PBE+D3 predicts that Al₄TeSe₂S (space group P3m1) (at the lattice parameters of Ga₄TeSe₂S) has a computed electronic band gap of 0.8 eV. revPBE predicts that PbGeBr₆ (space group P312) has a computed Eg (direct) of 1.287 eV. DFT (r2SCAN) predicts that Li3Co3TeO8 (space group C2/m) has a magnetization M of 0.1 Bohr magnetons per atom. DFT (PBEsol) gives alpha-scandium an average volume per atom of 24 Å³/atom. When it is measured, the volume is 24.97 Å³/atom (diffraction). PBE+U gives Rb₂FeP₂O₇ (space group P4̄2₁m) an average volume per atom of 17 Å³/atom. revPBE gives InGaO3 (space group Cm) (+2% uniaxial strain along [010]) a computed electronic band gap of 1.3 eV. When unstrained InGaO3 (β-Ga2O3 type, C2/m) is measured, the band gap is 3.3 eV (approximate). SevenNet-0 (machine-learned potential) predicts that honeycomb sodium iridate (-2.4% [010] uniaxial strain) has an average volume per atom of 12 Å³/atom. DFT (PBE) predicts that NbMoN₂ (space group P4/mmm) (remark: doubtful: it includes the strain energy of another functional's geometry) has an E_f of -0.5 eV per atom. DFT (LDA) gives TaCo₄Al (space group P3̄m1) (FM spin arrangement) a computed electronic band gap of 0.0 eV. DFT (PBE) gives ordered RuGe₀.₅Si₀.₅ (space group P2₁) an average volume per atom of 14 Å³/atom. DFT (PBE) gives In3GaP2As2 (space group Cm) (+1% biaxial strain in the (001) plane) a strain-induced change in total energy of 1.502 meV atom⁻¹ and a ⟨σ∥⟩ (tension positive) of 0.929 GPa. PBE+D3(BJ) gives PbSiN2 (space group P3m1) (remark: doubtful: the cell is unstable against strain in DFT) a C11 of 262.5 GPa, a C12 of 82.77 GPa, a C13 of 6.32 GPa, a C33 of 70.56 GPa and a C44 of -9.53 GPa.